With r2SCANh, we obtain for delafossite FeCuO₂ (R-3m, no. 166) a computed energy band gap of 1.57 eV. Measurements on FeCuO2 (R-3m) find a band gap of 1.5 eV (delafossite, indirect, approximate).
Calculations on Be₂₇S₂₆ (F-43m, no. 216) with r²SCAN yield a density of 2.33 g/cm³, a signed distance to the hull of all other phases (positive above) of 55 meV per atom and an E_coh of 4.53 eV/atom.
Calculations on Bi₁₂Se₁₉ (P2₁/m, no. 11) with r2SCAN+rVV10 yield a magnetic moment per atom of 0.00 μB/atom.
With r²SCAN, we obtain for AlNiTa (F-43m, no. 216) a cell volume per atom of 15.7 Å3/atom.
With HSE06, we obtain for Bi2(CO3)3 (R-3c) a computed energy band gap of 5.22 eV.
Calculations on the (2-11) facet of Hf₃TiGe₇TcF₃₂ (P1, no. 1) with r2SCAN+rVV10 (remark: may be polar) yield a γ_surf of 0.22 J/m².
Calculations on ZrHf₅N₅ (C2/m, no. 12) with r²SCAN yield a magnetic moment per atom of 0.00 μB/atom.
Calculations on Ta₄Ti₂CaN₁₀ (Amm2, no. 38) with r²SCAN yield a cell volume per atom of 12.1 Å3/atom.
Calculations on CaMnB₂O₆ (R-3c, no. 167) with HSE06 yield a computed energy band gap of 3.87 eV.
With r2SCAN+rVV10, we obtain for SrBaSi₄ (Pnma, no. 62) a density of 3.45 g/cm³, a signed distance to the hull of all other phases (positive above) of 7 meV per atom and an E_coh of 4.36 eV/atom.
Calculations on PbMgB₂O₆ (R-3, no. 148) with r²SCAN yield a cell volume per atom of 10.1 Å3/atom.
Calculations on the (10-1) facet of Al₂Be₁₁Si₁₁P₂₄ (P1, no. 1) with r²SCAN (remark: may be polar) yield a γ_surf of 1.34 J/m².
With r²SCAN, we obtain for the (100) facet of Y₂Te₃O₁₂ (Pbcn, no. 60) a valence band maximum below the vacuum level of 7.91 eV.
Calculations on the (001) facet of Zn₃Pt (Cm, no. 8) with r²SCAN yield a γ_surf of 1.32 J/m².
With r2SCANh, we obtain for ReW₆AgBa₂₀O₄₂ (R-3, no. 148) a magnetic moment per atom of 0.00 μB/atom.
With r²SCAN, we obtain for the (210) facet of FeB-type ZrSi a γ_surf of 1.57 J/m².
Calculations on Rb₁₀K₉InN₆₀ (P1, no. 1) with r2SCAN+rVV10 yield a shear modulus of 12 GPa and a Young modulus of 30 GPa.
With r2SCAN+rVV10, we obtain for a neutral Te vacancy defect (Vac_Te) in AgSmTe₂ (P2₁/c, no. 14) (remark: 4f moments left out) a total magnetic moment difference (cell with one vacancy minus perfect cell) of 0.00 μ_B.
With r²SCAN, we obtain for the (001) facet of Ti₄La₂BaK₂O₁₃ (I4/mmm, no. 139) a γ_surf of 0.22 J/m².
With r²SCAN, we obtain for Re₂Mo₁₁Ge₂ (I4/mmm, no. 139) a shear modulus of 137 GPa and a Young modulus of 349 GPa.
With r²SCAN, we obtain for the (210) facet of AuY₂ (Pnma, no. 62) a workfunction of 3.43 eV.
Calculations on ZrNiSb (Pnma) (compare: mixture) with RPBE yield a volume calculated with the RPBE functional of 18.47 Å3/atom and an E_form (GGA-RPBE) of -0.611 eV/atom.
Calculations on PaYBa₂O₆ (Fm-3m, no. 225) with r2SCAN+rVV10 yield a B0 of 131 GPa.
Calculations on Sn₃Pd₂ (P6₃/mmc, no. 194) with r²SCAN yield a shear modulus of 34 GPa and a Young modulus of 90 GPa.
Calculations on Zr₃Ca₂O₈ (P-1, no. 2) with HSE06 yield a cell volume per atom of 13.4 Å3/atom.
Calculations on Ca2Sn3GeP4 (R-3m) with HSE06 yield a computed smallest direct gap of 0.38 eV.
Calculations on the (331) facet of Ga₂Zn₇Pt₇Ni₂ (Cmmm, no. 65) (slab: large) with RPBE yield a RPBE ΔE_ads(*H) of -0.25 eV, a RPBE ΔE_ads(*S) of -1.14 eV and a hydrogen adsorption energy minus sulfur adsorption energy calculated with the RPBE functional of 0.90 eV.
With r²SCAN, we obtain for ZrTe (P-6m2, no. 187) a cell volume per atom of 24.3 Å3/atom. Experiment gives it a volume of 23.68 Å³/atom (diffraction).
With DD-RSH-CAM with spin-orbit coupling, we obtain for Li6BaCa3P2N8 (P-3m1) an offset of the lowest direct gap above the band gap calculated with DD-RSH-CAM of 0.59 eV.
Calculations on Sn₇Al₅Ti₁₈N₉ (Amm2, no. 38) with r²SCAN yield a cell volume per atom of 14.4 Å3/atom.
With r2SCAN+rVV10, we obtain for GaAsO₃ (P-1, no. 2) a cell volume per atom of 15.1 Å3/atom.
Calculations on the (11-23) facet of Zr₃N (R-3c, no. 167) with r²SCAN yield a γ_surf of 1.84 J/m².